First-principles data

## xenotime TmPO₄
BLYP results
elastic constant C33: 354 GPa
elastic constant C44: 75.0 GPa
elastic constant C66: 23.7 GPa
experiment: C44 = 67 GPa (zircon, earlier measurement), C66 = 16 GPa (zircon, earlier measurement)

## HgIn2Te4 (I-42m)
vdW-DF2 results
elastic constant C33: 28.3 GPa
elastic constant C44: 12.9 GPa
elastic constant C66: 18.4 GPa
experiment: C33 = 44.7 GPa (defect stannite, single crystal, 77 K or room temperature, ultrasonic pulse superposition), C44 = 21.4 GPa (defect stannite, single crystal, 77 K or room temperature, ultrasonic pulse superposition), C66 = 24.1 GPa (defect stannite, single crystal, 77 K, ultrasonic)

## LiF (Fm-3m)
B3LYP results
elastic constant C33: 118 GPa
elastic constant C44: 66.2 GPa
elastic constant C66: 66.2 GPa
experiment: C44 = 63.64 GPa (NaCl type, single crystal, 298 K)

## scheelite LiYF₄
r²SCAN+D3 results
elastic constant C33: 176 GPa
elastic constant C44: 41.1 GPa
elastic constant C66: 22.8 GPa
experiment: C33 = 156 GPa (single crystal), C44 = 40.9 GPa (single crystal), C66 = 17.7 GPa (tetragonal, single crystal, 298 K)

## hydroxyl topaz (Al₂SiO₄(OH)₂) (Pnma)
B3LYP results
elastic constant C33: 278 GPa
elastic constant C44: 104 GPa
elastic constant C66: 95.8 GPa

## half-Heusler ZrCoSb
HSEsol results
elastic constant C33: 326 GPa
elastic constant C44: 80.7 GPa
elastic constant C66: 80.7 GPa

## WB₄ (P6₃/mmc)
LAK results
elastic constant C33: 1012 GPa
elastic constant C44: 156 GPa
elastic constant C66: 240 GPa

## delafossite CoPdO₂ (R3̄m)
revPBE results
elastic constant C33: 470 GPa
elastic constant C44: 56.6 GPa
elastic constant C66: 90.0 GPa

## TiN
LDA results
elastic constant C33: 696 GPa
elastic constant C44: 178 GPa
elastic constant C66: 178 GPa
experiment: C44 = 163 GPa (cubic)

## Be2SiO4 (R-3)
r²SCANh results
elastic constant C33: 411 GPa
elastic constant C44: 93.4 GPa
elastic constant C66: 98.6 GPa
experiment: C33 = 391 GPa (phenacite, single crystal, 298 K), C44 = 91.4 GPa

## Tl (P63/mmc)
B3LYP results
elastic constant C33: 44.6 GPa
elastic constant C44: 5.5 GPa
elastic constant C66: 3.7 GPa
experiment: C33 = 52.8 GPa (single crystal, 300 K, ultrasonic pulse-echo), C44 = 7.27 GPa (alpha, hcp, single crystal, 295 K, adiabatic), C66 = 2.7 GPa (hcp, 300 K)

## InSb
rVV10 results
elastic constant C33: 52.5 GPa
elastic constant C44: 24.0 GPa
elastic constant C66: 24.0 GPa
experiment: C44 = 30.1 GPa (zincblende)